First-principles data

PBEsol run on cubic perovskite CsCaF₃, +1.12% [110]/[001] shear strain finished: ΔE vs. the undeformed cell = 0.194 meV atom⁻¹, shear stress component = 0.262 GPa
PBEsol run on tetragonal Pb₂RuZrO₆ (I4/m) finished: density of states N(E) averaged over approximately E_F ± 0.2 eV = 0.297 states/eV per atom, spin polarisation in the vicinity of the Fermi level = -83.33 %, highest spin magnetic moment among all atomic sites = 1.353 Bohr magnetons
PBE+U run on tetragonal Li₂Co₂O₃ (P4₃2₁2) finished: highest spin magnetic moment among all atomic sites = 2.580 Bohr magnetons
PET-MAD-S 1.6+D3(BJ) (machine-learned potential) run on tetragonal ordered MgSe₀.₅S₀.₅ (P4̄m2) finished: Hill-averaged shear modulus G_H = 18.83 GPa, Hill-averaged Young's modulus = 50.54 GPa, C11 = 85.98 GPa, C12 = 28.54 GPa, C13 = 46.39 GPa, C33 = 66.36 GPa
GFN1-xTB (tight binding) run on 4H-Ge, (0001) in-plane biaxial strain of +2.4% (remark: without LO-TO splitting) finished: maximum zone-center phonon frequency (no LO-TO splitting) = 222 cm^-1; vs observed: unstrained Ge (diamond, Fd-3m): highest zone-centre phonon 300.6 cm⁻¹ (Raman)
PBE run on AlSb (Pmmn) finished: unit-cell parameter a = 4.051 Å, unit-cell parameter b = 5.685 Å, unit-cell parameter c = 4.136 Å, mass density = 5.187 g/cm³, mean distance to the closest neighbouring atom = 2.873 Å; vs observed: AlSb (zincblende, F-43m): density 4.22 g/cm³
r²SCAN run on orthorhombic CoPdNiSi₆ (Imm2) finished: volume = 13.6 Å³/atom
WC run on orthorhombic ordered InP₀.₄As₀.₆ (Imm2) finished: computed bandgap energy = 0.00 eV; vs observed: InP0.4As0.6 (alloy, F-43m): band gap 0.79 eV (film, 77 K, photoluminescence)
PBE run on monoclinic BaSrTi₂O₆ (Cm), +5.4% [100]/[010] shear strain (remark: doubtful) finished: harmonic average of the effective mass of holes over crystal directions = 1.276 m_e
PBE run on monoclinic CsCrP₂Se₇ (C2) finished: volume = 31.8 Å³/atom
PBE run on orthorhombic PdAg₂ (Immm), at a pressure of 6 GPa finished: total DOS at the Fermi energy = 0.290 states/eV per atom, ⟨v_F⟩ = 10.21 10⁵ m/s
PBE run on rhombohedral Pt₃Pd₂Ni₂ (R3m) finished: mass density = 15.07 g/cm³, mean distance to the closest neighbouring atom = 2.648 Å, unit-cell parameter a = 2.750 Å, unit-cell parameter c = 46.22 Å, average Pt-site bond length (12 nearest neighbors) = 2.781 Å
SCAN run on tetragonal Sr₂TiNbO₆ (P4/mmm), +2.25% [110]/[001] shear strain finished: density of states N(E) averaged over approximately E_F ± 0.2 eV = 0.214 states/eV per atom
revPBE run on tetragonal MnO₂ (P4₂nm) finished: highest spin magnetic moment among all atomic sites = 2.490 Bohr magnetons; vs observed: MnO2 (rutile, P42/mnm): ordered moment 2.34 μB (for Mn, neutron scattering)
LDA run on B1 InN finished: v_L (polycrystal) = 6.244 km s⁻¹, polycrystalline transverse sound velocity = 3.570 km s⁻¹, Debye characteristic temperature from elastic data = 510.3 K; vs observed: InN (P63mc): Debye temperature 660 K (298 K)
PBE run on tetragonal ScNb₃Al₁₂ (P4mm) finished: mass density = 4.115 g/cm³, mean distance to the closest neighbouring atom = 2.779 Å, unit-cell parameter a = 3.930 Å, unit-cell parameter c = 16.92 Å, average Nb-site bond length (12 nearest neighbors) = 2.845 Å
r²SCAN run on trigonal ordered AlP₀.₂₅As₀.₇₅ (P3m1) (remark: doubtful: it includes the strain energy of another functional's geometry) finished: E_f = -0.65 eV/atom
PBEsol run on hexagonal ordered Sn₀.₅Si₀.₅C (P6₃mc), (0001) plane strained biaxially by -2.4%, remaining dimensions unchanged finished: computed direct band gap = 2.198 eV
PBE run on orthorhombic Sc₃InAlN₅ (Imm2) finished: E_f = -1.24 eV/atom
B3PW91 run on trigonal ordered Ge₀.₇₅Si₀.₂₅ (P3m1), (0001) in-plane biaxial strain of -3% finished: computed direct band gap = 1.618 eV
LDA run on CoAgCu2 (Pmm2), -0.8% uniaxial strain along [001] finished: net magnetization = 0.35 μB per atom
PBE run on monoclinic TiNb₂TaO₈ (Pm), (010) in-plane biaxial strain of +2.4% finished: volume = 12.1 Å³/atom
PBE run on trigonal ordered Cd₀.₅Zn₀.₅S (P3m1), uniaxially strained by +1.5% along [11̄00], zero transverse strain finished: harmonic average of the effective mass of holes over crystal directions = 0.406 m_e, ΔE vs. the undeformed cell = 1.068 meV atom⁻¹, σ (uniaxial, tension positive) = 1.276 GPa
r²SCAN run on trigonal GaInNSb (P3m1), at a pressure of 0.5 GPa finished: density of states N(E) averaged over approximately E_F ± 0.4 eV = 0.249 states/eV per atom